Task: estimate the HSE06 hybrid DFT result for hexagonal BaCa2Ga6O12 (space group P-6).
Answer: calculated smallest direct band-gap energy E_g,dir 4.90 eV, calculated E_g^SOC 4.88 eV, volumetric mass density 6.07 g/cm³ and decomposition energy (negative if stable) 120 meV per atom

Q: What does HSE06 hybrid DFT give for orthorhombic CuSbSe (space group Pnma)?
A: The calculated smallest direct band-gap energy E_g,dir is 0.57 eV and the calculated E_g^SOC is 0.35 eV.

Task: estimate the HSE06 hybrid DFT result for triclinic Ba2V2O7 (space group P-1).
Answer: calculated smallest direct band-gap energy E_g,dir 5.28 eV, volumetric mass density 4.42 g/cm³ and decomposition energy (negative if stable) -21 meV per atom
Experiment gives it a band gap of 3.09 eV (powder, UV-visible absorption edge).

Q: What does HSE06 hybrid DFT give for monoclinic ordered GeTe0.75S0.25 (space group P2/c)?
A: The calculated smallest direct band-gap energy E_g,dir is 0.75 eV.

Task: estimate the HSE06 hybrid DFT result for half-Heusler LiMgSb.
Answer: calculated smallest direct band-gap energy E_g,dir 2.47 eV and calculated E_g^SOC 1.45 eV

Task: estimate the r2SCANh result for monoclinic Cu2HgIn2S5 (space group Cm).
Answer: calculated smallest direct band-gap energy E_g,dir 0.62 eV, volumetric mass density 5.40 g/cm³ and decomposition energy (negative if stable) 14 meV per atom

Q: What does HSE06 hybrid DFT give for tetragonal K3Nb(O2)4 (space group I-42m)?
A: The calculated smallest direct band-gap energy E_g,dir is 4.79 eV.

Task: estimate the HSE06 hybrid DFT result for rhombohedral GdScO2 (space group R-3m).
Answer: calculated smallest direct band-gap energy E_g,dir 0.84 eV

Q: What does HSE06 hybrid DFT give for rhombohedral Bi2Sn3Se6 (space group R-3m)?
A: The calculated smallest direct band-gap energy E_g,dir is 0.43 eV.

Task: estimate the HSE06 hybrid DFT result for rhombohedral ordered Mg0.8Hg0.2S (space group R3m).
Answer: calculated smallest direct band-gap energy E_g,dir 2.32 eV and calculated E_g^SOC 2.31 eV

Q: What does HSE06+D3 give for tetragonal ordered ZnTe0.5Se0.5 (space group I-42d)?
A: The calculated smallest direct band-gap energy E_g,dir is 2.37 eV, the calculated E_g^SOC is 2.16 eV, the volumetric mass density is 5.66 g/cm³ and the decomposition energy (negative if stable) is 13 meV per atom.
Experiment gives ZnTe0.5Se0.5 (alloy, F-43m) a band gap of 2.12 eV and a band gap of 2.3 eV.

Task: estimate the r2SCAN meta-GGA result for tetragonal Ag2CdSiTe4 (space group I-42m).
Answer: calculated smallest direct band-gap energy E_g,dir 0.64 eV

Q: What does PBE0 give for monoclinic SrSi7N10 (space group Pc)?
A: The calculated smallest direct band-gap energy E_g,dir is 6.28 eV, the volumetric mass density is 3.32 g/cm³ and the decomposition energy (negative if stable) is 14 meV per atom.

Task: estimate the HSE06 hybrid DFT result for monoclinic SiS4O14 (space group P2_1/c).
Answer: calculated smallest direct band-gap energy E_g,dir 7.40 eV

Task: estimate the HSE06 hybrid DFT result for rhombohedral CaSnF6 (space group R-3).
Answer: calculated smallest direct band-gap energy E_g,dir 8.13 eV and calculated E_g^SOC 8.10 eV

Q: What does HSE06 hybrid DFT give for tetragonal Cd5OS4 (space group I-4m2)?
A: The calculated smallest direct band-gap energy E_g,dir is 1.74 eV.

Task: estimate the HSE06 hybrid DFT result for monoclinic LiVMoO6 (space group Cm).
Answer: calculated smallest direct band-gap energy E_g,dir 4.18 eV

Q: What does HSE06 hybrid DFT give for rhombohedral ZnAlAsSe (space group R3m)?
A: The calculated smallest direct band-gap energy E_g,dir is 2.43 eV and the calculated E_g^SOC is 2.32 eV.

Task: estimate the HSE06 hybrid DFT result for Cu2B2Se3S (space group C2).
Answer: calculated smallest direct band-gap energy E_g,dir 2.36 eV, calculated E_g^SOC 2.33 eV, volumetric mass density 5.34 g/cm³ and decomposition energy (negative if stable) 6 meV per atom

Task: estimate the HSE06 hybrid DFT result for tetragonal Mg4TeSe2S (space group P-4m2).
Answer: calculated smallest direct band-gap energy E_g,dir 3.05 eV

Q: What does HSE06 hybrid DFT give for monoclinic Bi2MgO4 (space group C2/m)?
A: The calculated smallest direct band-gap energy E_g,dir is 3.74 eV and the calculated E_g^SOC is 3.15 eV.

Q: What does HSE06 hybrid DFT give for tetragonal CuCd2GaSe4 (space group I-42m)?
A: The calculated smallest direct band-gap energy E_g,dir is 1.32 eV and the calculated E_g^SOC is 1.22 eV.

Q: What does HSE06 hybrid DFT give for tetragonal ordered SrTe0.5S0.5 (space group P4/mmm)?
A: The calculated smallest direct band-gap energy E_g,dir is 2.72 eV.

Task: estimate the HSE06 hybrid DFT result for tetragonal Sr2CuCrO3S (space group P4/nmm).
Answer: calculated smallest direct band-gap energy E_g,dir 3.00 eV

Q: What does HSE06 hybrid DFT give for InGa4Sb5 (space group R3m)?
A: The calculated smallest direct band-gap energy E_g,dir is 0.45 eV and the calculated E_g^SOC is 0.19 eV.

Task: estimate the HSE06 hybrid DFT result for monoclinic WO(P2O7) (space group C2/m).
Answer: calculated smallest direct band-gap energy E_g,dir 3.62 eV

Q: What does HSE06 hybrid DFT give for monoclinic ScNbO4 (space group C2/m)?
A: The calculated smallest direct band-gap energy E_g,dir is 5.40 eV, the volumetric mass density is 4.11 g/cm³ and the decomposition energy (negative if stable) is -50 meV per atom.
In the lab, ScNbO4 (P2/c) shows an optical gap of 4.8 eV (from a fit with excitons, not a Tauc plot, at room temperature, by diffuse reflectance, on a powder).

Q: What does HSE06 hybrid DFT give for K2Pb2Te3 (space group I213)?
A: The calculated smallest direct band-gap energy E_g,dir is 1.74 eV.

Task: estimate the HSE06 hybrid DFT result for tetragonal Sm2Ti2O5S2 (space group I4/mmm) (remark: 4f levels left out).
Answer: calculated smallest direct band-gap energy E_g,dir 1.99 eV and calculated E_g^SOC 1.90 eV
Experimentally, it has a band gap of 2.13 eV and a band gap of 2.13 eV.

Task: estimate the r2SCAN+rVV10 result for orthorhombic AgZnInTe3 (space group C222_1) (no spin).
Answer: calculated smallest direct band-gap energy E_g,dir 0.82 eV

Task: estimate the HSE06 hybrid DFT result for Sr2LuNbO6 double perovskite.
Answer: calculated smallest direct band-gap energy E_g,dir 4.95 eV, volumetric mass density 6.52 g/cm³ and decomposition energy (negative if stable) -29 meV per atom

Q: What does HSE06 hybrid DFT give for scrutinyite (PbO2)?
A: The calculated smallest direct band-gap energy E_g,dir is 0.20 eV.